Crystal  Symmetry  Case  lab value  Functional  Remark  Result
BeMg7S6Se2  P3m1  -  -  PET-MAD-S 1.6 (machine-learned potential)  without LO-TO splitting  highest zone-center phonon 611 cm⁻¹
Cd6S4SeTe  P3m1  -  -  DFT-HSE06  -  calculated smallest direct gap 0.774 eV
K2CaH4  I4/mmm  -  -  DFT-PBEsol  -  lowest optical phonon at the zone centre (negative if imaginary) 75.15 cm⁻¹
tin silicide (SnSi5)  Fmm2, orthorhombic  -  -  vdW-DF-cx  doubtful: it includes the strain energy of another functional's geometry  formation energy 0.19 eV per atom
Ga5InTe3Se3  Cm, monoclinic  -0.5% (001) biaxial strain  -  r²SCAN+D3(BJ)  -  electron effective mass 0.26 electron masses
alpha-NO2  -  -  volume 12.94 Å³/atom (100 K, diffraction)  MACE-MPA-0+D3(BJ) (machine-learned potential)  -  volume 14.5 Å³ per atom
lead copper titanium sulfide (PbCu2TiS4)  I222, orthorhombic  under an applied pressure of 3 GPa  -  DFT-r2SCAN  -  volume 19.7 Å³ per atom
Al3Ni4  I4/mmm  -  -  DFT-r2SCAN  -  formation energy -0.41 eV per atom
Sn2PtS3Se3  P3m1  -0.8% biaxial strain in the (0001) plane  -  rev-vdW-DF2  -  energy relative to the unstrained cell 1.286 meV/atom; mean in-plane stress, positive in tension -1.127 GPa
Mo4RuPt2Ni intermetallic  Amm2, orthorhombic  -  -  TM  -  density of states within about 0.2 eV of the Fermi level 0.976 states/eV per atom
WSBr2I2  P1, triclinic  -  -  DFT-HSE06  -  electron effective mass 1.54 electron masses
Nb4Al3 intermetallic  P6/mmm, hexagonal  -  -  DFT (LDA)  -  density of states within about 0.2 eV of the Fermi level 0.949 states/eV per atom
Sr2TaNbN2O4  P4cc  -  -  SevenNet-0 (machine-learned potential)  -  volume 13.5 Å³ per atom
rubidium tantalum bromide (Rb2TaBr6)  Fm-3m, cubic  -  -  DFT (LDA)  -  formation energy -1.60 eV per atom
platinum palladium germanide (Pt3PdGe4)  Pm, monoclinic  -  -  DFT-PBEsol  -  bulk modulus 161 GPa
Sr2CoZnO2Se2  P3m1  -  -  DFT (LDA)  -  magnetic moment 0.36 μB per atom
Li3SbS4  I4/mmm  at 6 GPa  -  DFT-r2SCAN  doubtful: the average over energy may be far from the value at the Fermi level itself, and can even change the other way  density of states within about 0.2 eV of the Fermi level 0.417 states/eV per atom
GdSn3 intermetallic  P4/mmm, tetragonal  [110] axis strained uniaxially by -0.5%  unstrained GdSn3 (Pm-3m): volume 25.46 Å³/atom (diffraction)  DFT-PBEsol  -  volume 25.0 Å³ per atom
chalcopyrite CdGeAs2  -  -  -  DFT-PBEsol  -  volume 25.0 Å³ per atom
TaCu2Al intermetallic  P4/mmm, tetragonal  -  -  DFT-r2SCAN  without LO-TO splitting  highest zone-center phonon 299 cm⁻¹
yttrium scandium silicide (YSc2Si4)  Immm, orthorhombic  -  -  PET-OMat-S (machine-learned potential)  without LO-TO splitting  highest zone-center phonon 455 cm⁻¹
HfAg2BaTeS2Se  P1, triclinic  -  -  DFT (LDA)  doubtful  hole mass (harmonic mean over directions) 0.662 m_e
C20H28Br2O4  P21/c, monoclinic  -  -  HSE06+D3  -  calculated smallest direct gap 5.030 eV
ordered Hf0.5Zr0.5O2  P-4m2, tetragonal  +1.2% (001) biaxial strain  -  DFT-PBEsol  -  lattice constant a 3.612 Å; lattice constant c 5.130 Å; density 8.280 g/cm³; mean distance to the nearest neighbour 2.078 Å; shortest distance from Zr to its first shell of neighbours 2.084 Å; longest distance from Zr to its first shell of neighbours 2.084 Å
ordered NbS0.5Se0.5Te  P3m1, trigonal  P3m1 site ordering, fraction of unlike pairs = 8%  -  r²SCAN+D3(BJ)  -  lattice constant a 3.549 Å; lattice constant c 13.10 Å; density 6.415 g/cm³; mean distance to the nearest neighbour 2.618 Å
copper tin zinc oxide (Cu2SnZnO4)  P2/m, monoclinic  under an applied pressure of 16 GPa  -  DFT-r2SCAN  -  onset of strong absorption (10 per μm) 3.066 eV; reflectance at 589 nm 18.36 %; refractive index at 589 nm 2.499; extinction coefficient at 589 nm 0.018; refractive index at 193 nm 1.653; extinction coefficient at 193 nm 0.688
Cd3P2O8  P-1, triclinic  -  -  DFT-r2SCAN  -  electron effective mass 0.40 electron masses
calcium gold arsenide (CaAuAs)  P-6m2, hexagonal  [1-100] axis strained uniaxially by +2.4%  -  HSE12s  -  calculated band gap 0.00 eV
hafnium chromium selenide (Hf3CrSe8)  P-3m1, trigonal  -  -  TM  -  magnetic moment 0.21 μB per atom
BiSb5Te9  P3m1  -  -  PET-OMAD-S+D3(BJ) (machine-learned potential)  -  shear modulus (Hill average) 20.49 GPa; Young's modulus (Hill average) 53.67 GPa; elastic constant C11 74.36 GPa; elastic constant C12 26.08 GPa; elastic constant C13 40.14 GPa; elastic constant C33 61.32 GPa
C5H5N3O  P-1  at 6 GPa  -  revPBE0  -  calculated band gap 4.03 eV
NiAgB2Cl8  P-3m1  -  -  LDA+U  -  magnetic moment 0.08 μB per atom